Computed values

Ni3In2Bi [P6/mmm], +2.25% biaxial strain in the (0001) plane | DFT-r2SCAN | a: 5.426 Å | length of lattice vector c: 4.280 Å | crystallographic density D<sub>x</sub>: 9.351 g/cc | mean nearest-neighbour (NN) spacing: 2.662 Å | shortest Bi nearest-neighbour distance: 2.713 Å | longest Bi–neighbour distance in the first coordination sphere: 2.713 Å
Nb<sub>3</sub>MoC<sub>2</sub>N<sub>2</sub> [#156] | DFT-r2SCAN | a: 2.994 Å | length of lattice vector c: 11.02 Å | crystallographic density D<sub>x</sub>: 8.280 g/cc | mean nearest-neighbour (NN) spacing: 2.180 Å
C14H8AuP6O2 [P-1], at 3 GPa | rVV10 | a: 4.539 Å | lattice parameter b: 6.374 Å | length of lattice vector c: 13.16 Å | crystallographic density D<sub>x</sub>: 2.776 g/cc | mean nearest-neighbour (NN) spacing: 1.314 Å
Zn<sub>3</sub>Al<sub>2</sub>S<sub>5</sub>Se [#146], +3% equibiaxial strain in (0001) | DFT-HSE06 | a: 6.874 Å | length of lattice vector c: 18.11 Å | crystallographic density D<sub>x</sub>: 3.290 g/cc | mean nearest-neighbour (NN) spacing: 2.310 Å | shortest Se nearest-neighbour distance: 2.406 Å | longest Se–neighbour distance in the first coordination sphere: 2.406 Å
Fe4Co2PtNi3 [Amm2], at 6 GPa | DFT-r2SCAN | a: 3.489 Å | lattice parameter b: 3.633 Å | length of lattice vector c: 17.90 Å | crystallographic density D<sub>x</sub>: 10.43 g/cc | mean nearest-neighbour (NN) spacing: 2.474 Å | shortest Ni nearest-neighbour distance: 2.441 Å
monoclinic NbTe2 [C2/m], +0.75% uniaxial strain along [010] | DFT-r2SCAN | a: 15.00 Å | lattice parameter b: 3.721 Å | length of lattice vector c: 9.606 Å | crystallographic density D<sub>x</sub>: 6.963 g/cc | mean nearest-neighbour (NN) spacing: 2.751 Å | shortest Nb nearest-neighbour distance: 2.675 Å [experimental value: NbTe2 (distorted 1T (1T') monoclinic, C2/m): a = 19.39, b = 3.642, c = 9.375 Å (300 K, X-ray diffraction, on the paper's own axes); unstrained NbTe2 (C2/m): density 7.6 g/cm³]
Fe<sub>2</sub>CuAl<sub>2</sub>Ga [#139] | DFT-PBEsol | a: 4.108 Å | length of lattice vector c: 16.96 Å | crystallographic density D<sub>x</sub>: 6.935 g/cc | mean nearest-neighbour (NN) spacing: 2.453 Å
ZnS [#156] | DFT-HSE06 | a: 3.836 Å | length of lattice vector c: 68.92 Å | crystallographic density D<sub>x</sub>: 4.053 g/cc | mean nearest-neighbour (NN) spacing: 2.349 Å | shortest S nearest-neighbour distance: 2.349 Å | longest S–neighbour distance in the first coordination sphere: 2.352 Å [experimental value: ZnS (wurtzite 2H, P63mc): density 4.09 g/cm³ (X-ray density)]
C<sub>26</sub>H<sub>28</sub>N<sub>4</sub>O<sub>2</sub> [#14] | rVV10 | a: 6.084 Å | length of lattice vector c: 11.44 Å | crystallographic density D<sub>x</sub>: 1.338 g/cc | mean nearest-neighbour (NN) spacing: 1.145 Å | angle β between the conventional lattice vectors a and c: 111.9 deg | shortest O nearest-neighbour distance: 1.250 Å [experimental value: a = 6.186 Å (single crystal, 243 K, single-crystal X-ray diffraction, on the paper's own axes)]
Ti<sub>3</sub>Co<sub>2</sub>Cu [#123] | DFT-r2SCAN | a: 2.969 Å | length of lattice vector c: 9.049 Å | crystallographic density D<sub>x</sub>: 6.766 g/cc | mean nearest-neighbour (NN) spacing: 2.571 Å
CoPd<sub>2</sub> [#12], nonmagnetic calculation | DFT-r2SCAN | a: 10.08 Å | lattice parameter b: 2.718 Å | length of lattice vector c: 6.201 Å | crystallographic density D<sub>x</sub>: 11.19 g/cc | mean nearest-neighbour (NN) spacing: 2.472 Å
NbMoCr<sub>2</sub>N<sub>2</sub> [#99] | DFT-r2SCAN | a: 2.982 Å | length of lattice vector c: 7.306 Å | crystallographic density D<sub>x</sub>: 8.199 g/cc | mean nearest-neighbour (NN) spacing: 2.056 Å | shortest N nearest-neighbour distance: 1.975 Å | longest N–neighbour distance in the first coordination sphere: 2.311 Å
Ta<sub>2</sub>Co<sub>3</sub>NiSi<sub>6</sub> [#160] | DFT-r2SCAN | a: 3.831 Å | length of lattice vector c: 39.11 Å | crystallographic density D<sub>x</sub>: 7.678 g/cc | mean nearest-neighbour (NN) spacing: 2.314 Å | shortest Ni nearest-neighbour distance: 2.343 Å | longest Ni–neighbour distance in the first coordination sphere: 2.356 Å
Y<sub>3</sub>Co<sub>2</sub>In<sub>4</sub> [#174] | DFT-r2SCAN | a: 7.807 Å | length of lattice vector c: 3.654 Å | crystallographic density D<sub>x</sub>: 7.265 g/cc | mean nearest-neighbour (NN) spacing: 2.769 Å
C4H10N2S4 [P21/c] | r2SCAN+D3(BJ) | a: 4.071 Å | lattice parameter b: 9.308 Å | length of lattice vector c: 12.92 Å | crystallographic density D<sub>x</sub>: 1.457 g/cc | mean nearest-neighbour (NN) spacing: 1.218 Å | angle β between the conventional lattice vectors a and c: 93.85 deg
Ba<sub>3</sub>FeSn<sub>2</sub>O<sub>9</sub> [#164], P = 5 GPa | DFT-r2SCAN | a: 5.703 Å | length of lattice vector c: 6.996 Å | crystallographic density D<sub>x</sub>: 7.155 g/cc | mean nearest-neighbour (NN) spacing: 2.155 Å | shortest O nearest-neighbour distance: 1.951 Å | longest O–neighbour distance in the first coordination sphere: 2.066 Å